First-principles data

Zn-doped GaAs (10^17 cm⁻³) grown at 800 °C with an anion share of 0
functional: HSE (33% exact exchange) defect energies with PBEsol corrections in mass action
remark: an upper limit
log₁₀(compensating charge density/cm⁻³): 12

BaBi2O6 [P-31m]
functional: HSE06
computed electronic band gap: 2.85 eV
observed: band gap 2.6 eV (powder, 295 K, diffuse reflectance)

orthorhombic potassium copper phosphide (K$_2$CuP) [Cmcm], (110) surface plane, atoms: as cut
functional: r2SCAN+rVV10
VBM depth below vacuum (semi-local functional): 1.60 eV
electron affinity χ from a semilocal functional: 0.31 eV

monoclinic ordered W$_{0.25}$Mo$_{1.75}$N$_3$ [Cm]
functional: r²SCAN
magnetization M: 0.00 μB/atom

trigonal Tl$_2$SrXeS$_2$ [P3m1]
functional: rev-vdW-DF2
density: 5.50 g/cm^3
ΔE vs. competing phases: 12 meV atom⁻¹

RbCdHfF7 [Cmcm]
functional: r²SCAN
mean atomic volume: 16.0 Å^3/atom

Mg/O co-doped cubic GaN (10^16.2 cm⁻³ Mg, 10^16.4 cm⁻³ O) annealed at 975 °C after growth at 1020 °C, anion share 1 and a hydrogen pressure of 10^−2 bar
functional: our DFT code (r2SCAN)
remark: hydrogen from H2 or its compound with the anion, whichever gives it the lower chemical potential
Fermi level E$_F$ at T = 300 K: 1.78 eV
acceptor ionization energy: 0.127 eV

ThI2F2 [R-3m, #166]
functional: r2SCAN+rVV10
mean atomic volume: 29.4 Å^3/atom

trigonal Ba$_2$EuAu$_2$ intermetallic [P$\bar{3}$m1]
functional: PBE
formation energy from the elements: -0.61 eV atom⁻¹

Tl2Ge2SiS5 [C2]
functional: the learned potential PET-MAD, at its own relaxed structure and not DFT's
relaxed volume (MLIP only): 27.55 Å^3/atom
formation energy after relaxation with a machine-learned potential only: -0.428 eV atom⁻¹
MLIP E$_{hull}$ (MLIP-relaxed structure): 133 meV atom⁻¹

8 µm wurtzite Al$_2$GaInN$_4$ layer with a doping concentration of 1×10¹⁶ cm⁻³
functional: VASP (mBJ)
BV: 2250 V
peak field E$_{pk}$ at the breakdown voltage: 3.57 MV/cm
log10 tunnel current at BV: -2.78 A/cm²
field strength for an electron impact ionisation rate of 10⁴ per cm: 4.03 MV/cm

rhombohedral BiSCl [R$\bar{3}$m]
functional: r2SCAN+rVV10
density: 5.86 g/cm^3
ΔE vs. competing phases: 95 meV atom⁻¹
E$_{coh}$: 3.05 eV atom⁻¹
observed: BiSCl (Pnma): density 6.04 g/cm³ (298 K, X-ray)

YPt2B [P6222]
functional: r²SCAN
formation energy from the elements: -1.10 eV atom⁻¹

Cd2SeS [Pmc21]
functional: r2SCAN+rVV10
magnetization M: 0.00 μB/atom

LuNiSn [Pnma], (210) surface
functional: RPBE
DFT-RPBE energy of side-by-side CH$_4$ dissociation products: -0.09 eV

PbSb2O6-type CaSb$_2$O$_6$ [P$\bar{3}$1m]
functional: HSE06
computed electronic band gap: 4.78 eV
observed: band gap 3.6 eV (layered structure)

trigonal hafnium mercury carbide (Hf$_5$Hg$_3$C$_4$) [P$\bar{3}$m1], (0001) surface plane
functional: r2SCAN+rVV10
surface energy per unit area: 0.96 J/m2

orthorhombic CaThPt$_3$ intermetallic [Cmmm], (100) surface plane
functional: r2SCAN+rVV10
surface energy per unit area: 0.97 J/m2

Si: silicon with 2 As added and 3 Si removed, structure 0c01b8
functional: our DFT code (PBEsol)
relative energy (starting structure = 0): -0.88 eV

tetragonal Pb$_3$Br$_2$F$_4$ [I4/mmm]
functional: r²SCAN
density: 7.62 g/cm^3
ΔE vs. competing phases: 5 meV atom⁻¹
E$_{coh}$: 3.70 eV atom⁻¹

hexagonal manganese cobalt germanide (Mn$_2$CoGe$_2$) [P$\bar{6}$m2]
functional: r²SCAN
density: 7.14 g/cm^3
E$_{coh}$: 3.95 eV atom⁻¹
density of states at the Fermi level: 0.412 per eV per atom

hexagonal europium iridium iodide (Eu$_2$Ir$_2$I) [P$\bar{6}$m2]
functional: r²SCAN
density: 9.59 g/cm^3
ΔE vs. competing phases: -59 meV atom⁻¹
E$_{coh}$: 4.97 eV atom⁻¹
density of states at the Fermi level: 0.67 per eV per atom

monoclinic cobalt aluminum oxide (CoAl$_3$O$_6$) [P2]
functional: HSE06
computed lowest direct bandgap: 4.45 eV

monoclinic erbium iron silicide (Er$_2$FeSi$_2$) [C2/m]
functional: r²SCAN
formation energy from the elements: -0.72 eV atom⁻¹

alpha-Dy$_2$S$_3$
functional: r²SCAN
K$_0$: 87 GPa

Na4Ru(NO2)6·H2O [C2/c]
functional: r²SCAN
mean atomic volume: 11.8 Å^3/atom
observed: volume 11.95 Å³/atom (293 K, diffraction)

zinc-doped GaSb with a dopant concentration of 10^19.35 cm⁻³, annealed at 425 °C after growth at 425 °C, an anion share of 0.5 and a hydrogen partial pressure of 10^−1 bar
functional: VASP (PBEsol with hybrid band edges)
remark: in holes, at the solubility limit
log₁₀(doping limit/cm⁻³): 20.00

BaInSiH [R-3m]
functional: HSE06
computed electronic band gap: 0.00 eV

monoclinic zinc aluminum telluride (ZnAl$_2$Te$_4$) [Pc]
functional: HSE06
computed lowest direct bandgap: 2.52 eV

cubic iron silicide (FeSi$_{53}$) [F$\bar{4}$3m]
functional: r²SCAN
mean atomic volume: 20.2 Å^3/atom

cubic silver tantalum selenide (Ag$_3$TaSe$_4$) [P$\bar{4}$3m]
functional: derived from our DFT code (HSE06), and from the study of doping limits (r2SCAN+rVV10, against HSE06's band edges)
energy difference between the n-type and p-type doping limits: 1.24 eV

rhombohedral calcium aluminum niobium oxide (Ca$_2$AlNbO$_6$) [R$\bar{3}$]
functional: r²SCAN
density: 4.43 g/cm^3
ΔE vs. competing phases: 10 meV atom⁻¹
E$_{coh}$: 6.39 eV atom⁻¹